Computed values

| compound | space group | case | theory | remark | volume per atom [Å³/atom] | measured |
|---|---|---|---|---|---|---|
| YRh2PtB | P4/mmm | - | PET-OMat-S (machine-learned potential) | - | 15.2 | - |
| monoclinic K4SnGeSe2Te2 | Pm | - | HISS | - | 37.9 | - |
| monoclinic Ag2CO3 | - | biaxially strained by +0.75% in the (010) plane | PBEsol | - | 12.5 | unstrained Ag2CO3 (P21/m): volume 12.57 Å³/atom (diffraction) |
| monoclinic CdGe2I6 | C2/m | - | vdW-DF-C09 | - | 33.7 | - |
| monoclinic ordered Zr0.5Ti0.5Te2 | C2/m | P = 3 GPa | rVV10 | - | 27.6 | - |
| Cs4TlBr5 | I4 | - | r2SCAN | - | 46.6 | - |
| orthorhombic Cu3Pt | Pmm2 | - | EAM (force field) | doubtful: it relaxed to a cell whose proportions differ from the given one's by over 8% | 11.8 | - |
| rhombohedral CaCu4P2 | R-3m | - | PET-OMAD-S (machine-learned potential) | - | 14.3 | - |
| orthorhombic Ge2Si | Imm2 | -1.5% [001] uniaxial strain | r2SCAN | - | 21.6 | - |
| CoSn2 | I4/mcm | -1.5% uniaxial strain along [110] | CHGNet 0.3.0 (machine-learned potential) | - | 18.8 | unstrained CoSn2 (I4/mcm): volume 18.42 Å³/atom (diffraction) |
| cubic Hf4CO3 | Pm-3m | - | PBEsol | - | 11.7 | - |
| rhombohedral MgZnSSe | R3m | P = 0.5 GPa | MACE-MPA-0 (machine-learned potential) | - | 23.4 | - |
| trigonal SnPt2S4Se2 | P3m1 | +3% [1-100] uniaxial strain | rVV10 | - | 21.6 | - |
| defect chalcopyrite MnGa2S4 | - | biaxially strained by -3% in the (001) plane | SevenNet-0 (machine-learned potential) | - | 21.9 | unstrained MnGa2S4 (C2/c): volume 20.77 Å³/atom (diffraction) |
| trigonal Ba2CaS3 | P-3m1 | - | PET-OMat-S (machine-learned potential) | - | 30.0 | - |
| CsAlS2 | C2/c | +0.8% uniaxial strain along [010] | PBEsol | - | 30.2 | - |